[DFT (PBEsol)] orthorhombic Hf2N4RuZr (Pmmm), (001)-plane biaxial strain: +1.6%: calculated energy band gap = 0.00 eV
[DFT (PBE)] tetragonal NbO4Zr (P-4m2), (110)-plane biaxial strain: -0.5%: density of states within about 0.2 eV of the Fermi energy = 0.648 states/eV per atom, E_strained − E_unstrained = 0.628 meV per atom, average in-plane stress (tensile positive) = -1.660 GPa
[DFT-LDA] rutile O2Sn (P42/mnm), initial structure: rutile: compression modulus = 189 GPa [observed: bulk modulus = 212.3 GPa (adiabatic)]
[DFT (PBEsol)] tetragonal Ca2P2Zn (I4/mmm) (remark: doubtful: the gap is so narrow that the bands may be inverted): CBM effective mass = 0.46 m₀
[r2SCAN meta-GGA] IrO2 (P42/mnm): compression modulus = 298 GPa
[DFT (PBE)] hexagonal Bi3GaSc2 (P-6m2), ε_biax = -2.25% in the (11-20) plane, all other strains zero: mean nearest-neighbor separation = 2.946 Å, shortest Bi–X distance (X in the first shell) = 2.961 Å, longest Bi–X distance (X = first-shell neighbor) = 3.156 Å
[DFT (PBEsol)] GaSbTe3, two-dimensional crystal: density of states within about 0.2 eV of the Fermi energy = 0.412 states/eV per atom
[optB86b-vdW] hexagonal N2SnZn (P-6m2): enthalpy of formation = 0.64 eV atom⁻¹
[PET-OMat-S (machine-learned potential)] TaTiSiGe (Pm): compression modulus = 159 GPa
[Stillinger-Weber (force field)] CdZn4Se5 (I-4m2), -2% biaxial strain in the (100) plane: cell volume per atom = 23.1 Å³ per atom
[r2SCAN meta-GGA] YNbO4 (Cmmm): cell volume per atom = 13.3 Å³ per atom [observed: YNbO4 (C2/c): volume = 12.36 Å³/atom (diffraction)]
[DFT (PBE)] Cu2InGaO4 (P-6m2): lattice parameter a = 3.186 Å, c = 23.29 Å, mass density = 6.091 g/cc, mean nearest-neighbor separation = 1.923 Å, shortest O–X distance (X in the first shell) = 1.855 Å, longest O–X distance (X = first-shell neighbor) = 2.075 Å
[r2SCAN+rVV10] Sn5Ge3O8 (Imm2), +2.25% biaxial strain in the (001) plane, other dimensions held (remark: doubtful): direction-averaged hole mass m_h (harmonic mean) = 1.450 m₀
[DFT-LDA] ScBi2SbTe6 (R3m) (remark: doubtful: it includes the strain energy of another functional's geometry): enthalpy of formation = -0.44 eV atom⁻¹
[MACE-MPA-0 (machine-learned potential)] Ba2TiRuO6 (Fm-3m), +3% shear strain between [110] and [001]: E_strained − E_unstrained = 3.425 meV per atom, σ_shear = 2.766 GPa
[DFT (PBE)] monoclinic Ge5Pb3 (Cm): DOS at E_F = 0.222 states/eV per atom, Voigt–Reuss–Hill shear modulus = 20.69 GPa, polycrystalline Young's modulus (Hill) = 52.98 GPa
[EAM (force field)] hcp Ru, ε_biax = +2.25% in the (10-10) plane, all other strains zero: E_strained − E_unstrained = 13.50 meV per atom, average in-plane stress (tensile positive) = 8.195 GPa
[DFT (PBE)] tetragonal CoCuRu (I4mm): cell volume per atom = 12.2 Å³ per atom
[PET-OMat-S (machine-learned potential)] 2H-GaSb: cell volume per atom = 30.0 Å³ per atom
[r2SCAN meta-GGA] tetragonal MoN4TiZr2 (I-4m2), (001)-plane biaxial strain: -1%: density of states within about 0.2 eV of the Fermi energy = 0.546 states/eV per atom, E_strained − E_unstrained = 4.568 meV per atom, average in-plane stress (tensile positive) = -6.886 GPa
[DFT (PBEsol)] tetragonal C2TiV (P4/mmm): enthalpy of formation = -0.72 eV atom⁻¹
[PBE+D3(BJ)] orthorhombic ordered MoSe1.5Te0.5 (Pmm2), (010)-plane biaxial strain: -2.25%: direction-averaged hole mass m_h (harmonic mean) = 0.633 m₀, E_strained − E_unstrained = 14.14 meV per atom, average in-plane stress (tensile positive) = -4.877 GPa
[DFT (PBEsol)] trigonal AsBInN (P3m1): cell volume per atom = 14.8 Å³ per atom
[HSE06@PBE] trigonal ordered MoS0.5Se0.5Te (P3m1), ε_biax = +1.5% in the (0001) plane, all other strains zero (remark: doubtful: the step to a band edge, which was taken from another method's bands, may not hold here): calculated energy band gap = 0.68 eV